Simulation summary

formula & space group & case & experiment & functional & remark & result \\
\hline
ordered AgInTe$_{1.5}$Se$_{0.5}$ & Pc & - & - & DFT (LDA) & doubtful: the gap is so narrow that the bands may be crossed or inverted & calculated lowest direct bandgap 0.078 eV \\
CaSc2O4 & Pnma & +1.8% shear strain between [100] and [010] & - & DFT-r2SCAN & - & calculated lowest direct bandgap 4.017 eV \\
AgLi$_{2}$LaBi$_{2}$ & P-3m1 & in the unit cell of NaLi$_{2}$LaBi$_{2}$ & - & DFT-HSE06 & - & calculated lowest direct bandgap 0.886 eV \\
C$_{4}$H$_{9}$NO$_{2}$Se & P-1 & - & - & B3LYP+SOC & - & calculated lowest direct bandgap 5.566 eV \\
ordered In$_{0.5}$Ga$_{0.5}$P$_{0.5}$Sb$_{0.5}$ & P3m1 & - & - & GW (G0W0 from HSE06) & - & calculated lowest direct bandgap 0.706 eV \\
ordered ZnInAsSe$_{0.5}$S$_{0.5}$ & Pm & - & - & PBE0 & - & calculated lowest direct bandgap 1.537 eV; median photon energy hν for optical transitions 5.824 eV \\
C4H6N6S3 & C2/c & - & - & PBEsol+D3(BJ) & - & calculated lowest direct bandgap 1.791 eV \\
2H-WSe$_{2}$ & P6$_{3}$/mmc & - & smallest direct gap 1.62 eV (spectroscopic ellipsometry) & DFT-HSE06 & - & calculated lowest direct bandgap 1.930 eV \\
C3H7NO2S & P212121 & - & - & HSE06+D3(BJ) & - & calculated lowest direct bandgap 6.204 eV \\
RbBrF$_{6}$ & R-3m & - & - & DFT-HSE06 & - & calculated lowest direct bandgap 5.140 eV \\
HfSnPtSe6 & R3 & at 1 GPa & - & MVS & - & calculated lowest direct bandgap 1.591 eV \\
Ga$_{2}$SiO$_{5}$ & Pnma & - & - & DFT-HSE06 & - & calculated lowest direct bandgap 5.485 eV \\
K2CaPbBr6 & Fm-3m & - & - & DFT-r2SCAN & - & calculated lowest direct bandgap 4.226 eV \\
beta-Li$_{3}$TaO$_{4}$ & C2/c & under uniaxial strain of -1% in the [100] direction & unstrained Li3TaO4 (C2/c): smallest direct gap 4.85 eV (diffuse reflectance) & DFT-HSE06 & - & calculated lowest direct bandgap 6.316 eV; strain energy 0.320 meV per atom; stress along the uniaxial loading direction (positive for tension) -0.913 GPa \\
In$_{2}$Al$_{5}$P$_{7}$ & R3m & in the unit cell of Ga$_{2}$Al$_{5}$P$_{7}$ & - & DFT-PBEsol & - & calculated lowest direct bandgap 1.955 eV \\
CCl4 & I-42m & - & - & evGW@r²SCAN & - & calculated lowest direct bandgap 9.493 eV; median photon energy hν for optical transitions 16.55 eV \\
ordered SnS$_{0.8}$Se$_{1.2}$ & P3m1 & - & - & LC-ωPBE & - & calculated lowest direct bandgap 6.011 eV \\
HfTa2WO10 & P4 & at 10 GPa & - & DFT-r2SCAN & - & calculated lowest direct bandgap 2.308 eV \\
MgPb3S2SeTe & I4mm & -0.8% uniaxial strain along [110] & - & DFT-HSE06 & - & calculated lowest direct bandgap 1.294 eV; median photon energy hν for optical transitions 3.647 eV \\
KAgO2 & Cmcm & - & - & DFT-PBEsol & - & calculated lowest direct bandgap 1.442 eV \\
C$_{2}$N$_{2}$Te$_{3}$ & Pnma & - & - & PBE0 & - & calculated lowest direct bandgap 3.005 eV \\
ordered Ga$_{0.4}$Al$_{0.6}$As$_{0.2}$Sb$_{0.8}$ & Cm & under uniaxial strain of +1% in the [010] direction & - & DFT-HSE06 & - & calculated lowest direct bandgap 1.122 eV; strain energy 0.807 meV per atom; stress along the uniaxial loading direction (positive for tension) 0.887 GPa \\
SnSe & - & nanosheet, +6% equibiaxial in-plane strain & - & PBE0@PBE & - & calculated lowest direct bandgap 2.171 eV \\
SnPbMg$_{2}$Se$_{2}$Te$_{2}$ & P3m1 & -3% (0001) biaxial strain, out-of-plane dimension fixed & - & DFT (LDA) & - & calculated lowest direct bandgap 1.397 eV \\